First-principles data

Formula  Symmetry  Case  Theory  Remark  Result  measured
orthorhombic N6Nb5Ti  Cmmm, No. 65  -  WC  -  average volume per atom 10 Å³ per atom  -
AuAg12In3  Pmmm  -0.8% uniaxial strain along [010]  LAK  -  theoretical band gap 0.0 eV  -
trigonal Co2Mn  P-3m1, No. 164  under 2.5 GPa pressure  DFT (PBEsol)  -  density of states within about 0.2 eV of the Fermi energy 1.510 states/eV per atom; mean Fermi velocity ⟨v_F⟩ 2.911 10⁵ m/s  -
rhombohedral KLiO6Ta2  R3, No. 146  -  HSE06@PBE  -  theoretical minimum direct band gap 4.672 eV  -
trigonal CaH2O2  P-3m1, No. 164  +4.5% (0001) biaxial strain  PBE+D3(BJ)  -  ΔE vs. the undeformed cell 15.56 meV/atom; average in-plane normal stress (+ tensile, − compressive) 5.267 GPa  -
monoclinic CdO7PbSi2  C2, No. 5  -  HSE06@PBE  -  theoretical band gap 2.8 eV  -
cubic rubidium silicofluoride  Fm-3m, No. 225  uniaxially strained by -0.5% along [001]  DFT (PBE)  -  conduction-band effective mass 0.55 m₀  -
orthorhombic ordered W0.6Mo0.4N  Amm2, No. 38  -  DFT (PBEsol)  -  average volume per atom 10 Å³ per atom  -
ScInAlN3  P4mm  -  DFT (r2SCAN)  doubtful: the gap is so narrow that the bands may be crossed or inverted  theoretical minimum direct band gap 0.798 eV  -
orthorhombic GeO6Si2  C222, No. 21  +2% (100) biaxial strain  rigid-ion Morse (force field)  -  ΔE vs. the undeformed cell 7.165 meV/atom; average in-plane normal stress (+ tensile, − compressive) 3.865 GPa  -
trigonal HgMnTe2  P-3m1, No. 164  -  DFT (PBEsol)  -  calculated density 8.257 g/cm3; mean nearest-neighbour distance 2.866 angstrom  -
orthorhombic Ga2InSb3  Imm2, No. 44  -  DFT (r2SCAN)  -  formation energy per atom -0.2 eV atom⁻¹  -
trigonal lanthanum lutetium oxide (LaLuO3)  P3m1, No. 156  -2.4% (0001) biaxial strain  GW (G0W0 from PBE)  doubtful: the result may have an error that comes from the set-up or the analysis  theoretical minimum direct band gap 4.779 eV  LaLuO3 (Pnma): optical gap 5.6 eV (at an unstated temperature, on a single crystal)
tetragonal calcium titanium trioxide (CaTiO3)  P4mm, No. 99  in the PbTiO3 lattice  DFT (LDA)  -  static ε_r 54  unstrained CaTiO3 (Pnma): static permittivity 162 (ceramic, at 1.5 GHz)
ZrTiSn2  Pmn21  -2.25% biaxial strain in the (010) plane  DFT (r2SCAN)  doubtful  density of states within about 0.2 eV of the Fermi energy 0.365 states/eV per atom  -
Janus SnSSe  P3m1  -  PBE+D3(BJ)  -  theoretical band gap 0.8 eV  SnSSe (alloy, P-3m1): band gap 1.59 eV (nanostructure, diffuse reflectance)
vanadium(IV) selenide (VSe2)  -  ultrathin sheet, isotropic in-plane strain of +1%  SevenNet-0 (machine-learned potential)  -  ΔE vs. the undeformed cell 1.099 meV/atom; average in-plane stress (tensile positive) 0.542 N/m  -
monoclinic ordered WS0.5Se1.5  C2/m, No. 12  +2% (100) biaxial strain  GFN1-xTB (tight binding)  -  ΔE vs. the undeformed cell 9.271 meV/atom; average in-plane normal stress (+ tensile, − compressive) 3.909 GPa  -
4H-SiC  P63mc  +1.6% biaxial strain in the (0001) plane  RPBE  -  ΔE vs. the undeformed cell 9.396 meV/atom; average in-plane normal stress (+ tensile, − compressive) 8.490 GPa  -
cubic aluminium antimonide (AlSb)  F-43m, No. 216  uniaxially strained by -2% along [111]  HSE06@PBE  -  theoretical band gap 1.5 eV  unstrained AlSb (F-43m): band gap 1.65 eV (indirect)
hexagonal AuCs3S  P63/mmc, No. 194  -  DFT (PBE)  -  conduction-band effective mass 0.58 m₀  -
Hf5Ga3  P63/mcm  +2.4% biaxial strain in the (0001) plane  LAK  -  density of states within about 0.4 eV of the Fermi energy 0.637 states/eV per atom  -
orthorhombic O6PbSnSrTi  Pmm2, No. 25  -  DFT (LDA)  -  average volume per atom 13 Å³ per atom  -
trigonal Al3In5N4P4  P3m1, No. 156  +1% (0001) biaxial strain  DFT (PBE)  -  ΔE vs. the undeformed cell 1.757 meV/atom; average in-plane normal stress (+ tensile, − compressive) 1.615 GPa  -
orthorhombic Ag2In2SeTe3  Amm2, No. 38  -  PET-MAD-S 1.6 (machine-learned potential)  -  bulk modulus B 38 GPa  -
ScInTe3  P3m1  -  r2SCAN+D3(BJ)  -  average volume per atom 35 Å³ per atom  -
AlGaB4N6  Pm  -2% biaxial strain in the (001) plane  DFT (r2SCAN)  -  maximum first-shell N–neighbour separation r_max 1.656 angstrom; perpendicular strain ε_⊥ along the (001) normal 0.530 %  -
xanthoconite (silver orthothioarsenite)  -  uniaxially strained by -1% along [001]  mBJ  doubtful  harmonic mean of the directional hole effective masses 1.738 m₀  -
cubic Al3Ir  Pm-3m, No. 221  -  DFT (PBE)  -  theoretical band gap 0.0 eV  -
monoclinic ordered Si0.375Ge0.625  Cm, No. 8  -  DFT (LDA)  -  average volume per atom 21 Å³ per atom  -
paraelectric lithium metatantalate  -  -2.25% axial strain along [1-100] at fixed cross-section  DFT (PBEsol)  -  min. optical phonon freq. at Γ (imag. as negative) -179.8 1/cm  -
stannite Cu2HgSiTe4  I-42m  -  DFT (r2SCAN)  -  a-axis length 6.151 angstrom; cell parameter along the c axis 11.85 angstrom; calculated density 6.419 g/cm3; mean nearest-neighbour distance 2.596 angstrom  a = 6.092, c = 11.831 Å (stannite, 300 K), density 6.551 g/cm³ (stannite, 300 K, X-ray)